First-principles data

MACE-MPA-0 (machine-learned potential) predicts that the lithium indium bismuth bromide Li2InBiBr6 (space group R-3, #148) has a Hill shear modulus of 6.37 GPa, a Hill Young's modulus E_H of 16.56 GPa, a polycrystalline Poisson's ratio ν (Hill average) of 0.300, a speed of sound (longitudinal, polycrystalline) of 2.379 km s⁻¹, a S-wave velocity of the polycrystalline material of 1.272 km s⁻¹ and a Debye temperature from elastic constants of 130.0 K. mBEEF predicts that the potassium thorium selenide K4ThSe4 (space group C2/m, #12) (remark: doubtful) has a reciprocal of the direction-averaged inverse hole effective mass of 1.753 m_0. PBEsol gives Ru2PdNi3GeSi2 (space group Ama2) (at 1.5 GPa) a volume of 12.2 A^3/atom. PBEsol gives AuSb3O6 (space group P2/m) (at 15 GPa) a volume of 12.7 A^3/atom. MS-PBEl predicts that Mn3Fe3PdNi intermetallic (space group C2/m, #12) has a net magnetic moment μ of 2.09 μB per atom. PBEsol gives RuAg4Cu5 intermetallic (space group P3m1, #156) a spin polarisation in the vicinity of the Fermi level of 0.32 %. r2SCAN predicts that the cobalt palladium telluride Co3PdTe8 (space group C2/m, #12) (uniaxial strain ε = +0.8% along [010]) has a calculated bandgap energy of 0.00 eV. r2SCAN predicts that Ce2MnIr2 intermetallic (space group C2/m, #12) has a net magnetic moment μ of 0.22 μB per atom. r2SCAN predicts that Ir2Pt3Cu2 intermetallic (space group R3m, #160) has a density of states within about 0.2 eV of the Fermi energy of 1.036 states/eV per atom. r2SCAN gives BaB2O4 (space group R3c) a volume of 13.8 A^3/atom. Experiment gives it a volume of 13.66 Å³/atom (163 K, diffraction). LDA gives Sc2Pd3Ag (space group P4mm) (+1% biaxial strain in the (001) plane) a density of states within about 0.2 eV of the Fermi energy of 0.593 states/eV per atom. PET-OMat-S (machine-learned potential) predicts that Hg2SeTe (space group R3m) has a C44 of 12.60 GPa, a polycrystalline Poisson's ratio ν (Hill average) of 0.327, a speed of sound (longitudinal, polycrystalline) of 2.730 km s⁻¹, a S-wave velocity of the polycrystalline material of 1.384 km s⁻¹ and a Debye temperature from elastic constants of 142.8 K. HLE16 gives half-Heusler TiNiGe (space group F-43m, #216) (uniaxial strain ε = +0.8% along [111]) a conduction-band effective mass of 0.79 m_0. PBEsol predicts that UCoGa5 intermetallic (space group P4/mmm, #123) (uniaxial [001] strain of +3%, laterally clamped) (remark: without LO-TO splitting) has a top zone-centre optical mode of 251 cm^-1. r2SCAN predicts that TaNb6 (space group I4/mmm) (+1.6% biaxial strain in the (001) plane) has a lattice constant a of 3.356 angstrom, a length of lattice vector c of 22.72 angstrom, a ρ_calc of 9.586 g/cm^3, a mean distance to the closest neighbouring atom of 2.872 angstrom, a distance from tantalum to the closest atom in its first coordination shell of 2.879 angstrom and a distance from tantalum to the furthest atom in its first coordination sphere of 2.879 angstrom. r2SCAN+rVV10 predicts that YFeIn (space group C2/m) has a net magnetic moment μ of 0.67 μB per atom. r2SCAN gives Sn6GePb5 (space group P3m1, #156) a volume of 36.8 A^3/atom. rev-vdW-DF2 predicts that 1T-VTe2 (space group P-3m1) (-0.5% uniaxial strain along [0001]) has a volume of 24.7 A^3/atom. In experiments on unstrained VTe2 (C2/m), the volume is 24.47 Å³/atom (diffraction). LDA predicts that the titanium platinum cobalt germanide TiPt2CoGe2 (space group P-6m2, #187) has a net magnetic moment μ of 0.06 μB per atom. DSH predicts that scheelite lutetium vanadate (uniaxial strain ε = +3% along [110]) has an E_onset (α = 10 μm⁻¹) of 5.567 eV, a reflectance R at λ = 589 nm of 13.35 %, a RI at 589 nm of 2.151, an Im(ñ) at 589 nm of 0.000, a RI at 193 nm of 2.605 and an Im(ñ) at 193 nm of 1.183. rev-vdW-DF2 gives Mg2Ga2S5 (space group P-3m1) (-1% biaxial strain in the (0001) plane) a ΔE vs. the undeformed cell of 1.956 meV atom⁻¹ and a mean in-plane stress σ_∥ (positive = tensile) of -1.455 GPa. PET-OMat-S (machine-learned potential) gives VNi7 intermetallic (space group Fm-3m, #225) (under biaxial strain of +2% in the (001) plane) a volume of 11.1 A^3/atom. rev-vdW-DF2 gives PtIrGeSi (space group Pm, #6) (under biaxial strain of -1.5% in the (010) plane) a density of states within about 0.2 eV of the Fermi energy of 0.164 states/eV per atom, a ΔE vs. the undeformed cell of 6.778 meV atom⁻¹ and a mean in-plane stress σ_∥ (positive = tensile) of -4.759 GPa. MACE-MPA-0 (machine-learned potential) gives Mn2GeSe4 (space group I-42m, #121) (uniaxial [001] strain of -2.4%, laterally clamped) a ΔE vs. the undeformed cell of 1.971 meV atom⁻¹ and a σ (uniaxial, tension positive) of -1.002 GPa. MACE-MPA-0 (machine-learned potential) gives In7P2As2Sb3 (space group R3m, #160) a Hill shear modulus of 18.41 GPa, a Hill Young's modulus E_H of 48.90 GPa, a C11 of 78.98 GPa, a C12 of 35.24 GPa, a C13 of 29.97 GPa and a C33 of 79.01 GPa. HSE06+D3(BJ) predicts that C16F8I2 (space group P2_1/c, #14) (at p = 4 GPa) has a conduction-band effective mass of 1.98 m_0. PBEsol predicts that the lithium zinc oxide Li10Zn4O9 (space group P4_2/nmc, #137) (biaxially strained by +1.5% in the (001) plane, cell otherwise fixed) has a reciprocal of the direction-averaged inverse hole effective mass of 1.718 m_0, a ΔE vs. the undeformed cell of 3.065 meV atom⁻¹ and a mean in-plane stress σ_∥ (positive = tensile) of 3.380 GPa. PBEsol predicts that Ti4CoNiAl5 intermetallic (space group Pm, #6) (under biaxial strain of -3% in the (010) plane) has a volume of 14.6 A^3/atom. PBEsol gives the titanium molybdenum magnesium carbide TiMoMgC (space group P6_3mc, #186) a bulk modulus B of 125 GPa. optB88-vdW predicts that PtSeTe (space group P3m1, #156) has an E_f of -0.37 eV per atom. SevenNet-l3i5 (machine-learned potential) predicts that SrAl2PbO6 (space group R32) has an E_f of -2.28 eV per atom. PBEsol gives the zinc actinium oxide ZnAc2O4 (space group I4/mmm, #139) a bulk modulus B of 147 GPa.